platinum nickel silicide PtNiSi2 in Pmn21 | PET-OMat-S (machine-learned potential) | formation energy: -0.55 eV per atom
L12 FePd3 in Pm-3m | GGA-PBE | elastic Debye temperature: 341.2 K
scandium tin oxide Sc2Sn2O7 in Fd-3m | GGA-PBE | hole mass (harmonic mean over directions): 1.047 m_e
Te-I | DFT-LDA | volume: 31.4 Å³ per atom [expt.: volume 34.00 Å³/atom (diffraction)]
KScNb2O6 in P4/mmm | DFT-LDA | calculated band gap: 0.00 eV
rutile-type ZrO2 in P42/mnm | GGA-PBE | calculated smallest direct gap: 3.602 eV [expt.: ZrO2 (monoclinic, P21/c): smallest direct gap 5.3 eV (electron energy loss spectroscopy)]
Ge9Si in R3m, -1.2% (0001) biaxial strain | PET-OMAD-S (machine-learned potential) | volume: 22.1 Å³ per atom
layered alpha-LiAlO2, under biaxial strain of +1% in the (11-20) plane, other dimensions fixed | HSE06@PBE | calculated band gap: 8.48 eV
intermetallic TiTaNbRu9 in P4mm | GGA-PBE | formation energy: -0.16 eV per atom
SnGeO4 in P21/c, -1.6% (001) biaxial strain | rigid-ion Morse (force field) | volume: 9.8 Å³ per atom
intermetallic NiCoAl5 in R3m | PET-OMat-S (machine-learned potential) | volume: 14.1 Å³ per atom
indium aluminum antimonide InAlSb2 in P3m1 | r²SCAN | volume: 32.2 Å³ per atom